CaNiCoC₂ [I-4m2] | DFT (LDA) | V/N 11 A^3/atom
cubic K₃ScF₆ | DFT-r2SCAN | enthalpy of formation -3.5 eV/atom
V₂Si₅C₇ [R3m] | PET-OMat-S (machine-learned potential) | V/N 11 A^3/atom
FeGe₂C₆P₆ [P-31m] | rVV10 (remark: doubtful) | hole effective mass (harmonic mean over directions) 0.892 m0
Rb2KCu3Bi2 [R-3m] | DFT-HSE06 | energy at which optical absorption first reaches 10 per micrometre 2.355 eV | reflectance at 589 nm 30.74 % | 589 nm refractive index 3.486 | absorption index k at 589 nm 0.088 | 193 nm refractive index 1.081 | absorption index k at 193 nm 1.378
Sr₂ZrTaO₆ [Fm-3m], -1.5% [110] uniaxial strain | DFT-r2SCAN | V/N 14 A^3/atom
ScPtCo₂ [P4/mmm], moments alternating up-down-up-down | HISS | magnetic moment per atom 0.0 μB/atom
RaAs₂O₆ [P-31m] | DFT-PBEsol | V/N 14 A^3/atom
FePtPdCu [F-43m] | DFT-PBEsol | magnetic moment per atom 0.9 μB/atom
CoNi2Pd2Cu3 [P4mm] | DFT-r2SCAN | density of states N(E) averaged over approximately E_F ± 0.2 eV 0.544 states/eV per atom | electron spin polarization in an energy window around E_F -40.69 % | maximum site-projected spin moment 2.161 Bohr magnetons
Fr2NiH4 [I4/mmm] | DFT-r2SCAN | enthalpy of formation -0.2 eV/atom
Ag (elemental silver), (110)-plane biaxial strain: +1.5%, cell clamped out of plane | SevenNet-0 (machine-learned potential) | energy difference ΔE with respect to the unstrained lattice 4.691 meV per atom | ⟨σ_∥⟩ (tension positive) 2.662 GPa
Na3LaCl6 [R3] | DFT-r2SCAN | V/N 27 A^3/atom
Co₄ZnIn₃ [P4/mmm] | DFT-PBEsol | bulk elastic modulus 161 GPa
ZrVW [Imma] | DFT (LDA) | density of states N(E) averaged over approximately E_F ± 0.2 eV 1.209 states/eV per atom
Rb₂PtF₆ (rubidium hexafluoroplatinate(IV)) [P-3m1] | DFT-PBEsol | volumetric mass density 5.447 g/cm3 | average nearest-neighbor distance 2.178 Å | lattice constant a 5.940 Å | lattice constant c 4.788 Å | ⟨d_NN⟩ (Rb site, 12-fold coordination) 2.987 Å; vs experiment: a = 5.954, c = 4.805 Å (298 K, powder X-ray diffraction)
La₃Li₃Bi₄ [I-43d] | DFT-PBEsol | hole effective mass (harmonic mean over directions) 0.426 m0
AgCu₂GaTe₄ [Amm2] | DFT-HSE06 (remark: doubtful: it includes the strain energy of another functional's geometry) | energy relative to the ordered I-42m structure -3.536 meV per atom
L10 CoPt, ε_biax = +3% in the (001) plane | OFR2 | magnetic moment per atom 1.2 μB/atom; vs experiment: unstrained CoPt (P4/mmm): net moment = 1.2 μB/atom
Mg₂Ge₅ZnO₈ [P4mm] | rev-vdW-DF2 | enthalpy of formation -1.5 eV/atom
CuTeBiSe [R3m] | RPA@r²SCAN | enthalpy of formation -0.1 eV/atom
Cs2CdZnF6 [P4/mmm], P4/mmm order with 33% unlike pairs | MACE-MPA-0 (machine-learned potential) | V/N 18 A^3/atom
Ni₃AgCuGa₃ [Pmm2], under an applied pressure of 8 GPa | DFT-r2SCAN | V/N 12 A^3/atom
Ba₂PtNiO₆ [Fm-3m] | SCAN | magnetic moment per atom 0.4 μB/atom
V₂Mn₃Al [P4/mmm] | vdW-DF-C09 (remark: doubtful) | density of states N(E) averaged over approximately E_F ± 0.2 eV 0.817 states/eV per atom | electron spin polarization in an energy window around E_F -44.48 % | maximum site-projected spin moment 1.919 Bohr magnetons
PbHfSe3 [Amm2] | DFT-r2SCAN | energy at which optical absorption first reaches 10 per micrometre 1.918 eV | reflectance at 589 nm 43.54 % | 589 nm refractive index 4.551 | absorption index k at 589 nm 1.195 | 193 nm refractive index 1.251
Ag₆SeO₆ [R-3] | SevenNet-0 (machine-learned potential) (remark: doubtful: it relaxed to a cell whose proportions differ from the given one's by over 8%) | enthalpy of formation -0.3 eV/atom
Pd₂NiSb₄ [R-3m] | rev-vdW-DF2 (remark: doubtful: it includes the strain energy of another functional's geometry) | enthalpy of formation -0.2 eV/atom
IrCu₅ [R32], ε_biax = -2.25% in the (10-10) plane | DFT-HSE06 | V/N 12 A^3/atom
ordered Mg₀.₄Cd₀.₄Hg₀.₂Te [Cm] | DFT-PBEsol | V/N 34 A^3/atom
Co₅Al₃ [P3m1] | EAM (force field) (remark: doubtful: it relaxed to a cell whose proportions differ from the given one's by over 8%) | bulk elastic modulus 106 GPa
ordered Ba₀.₅Sr₀.₅AuO₄ [P1] | LAK | calculated minimum direct band gap 1.019 eV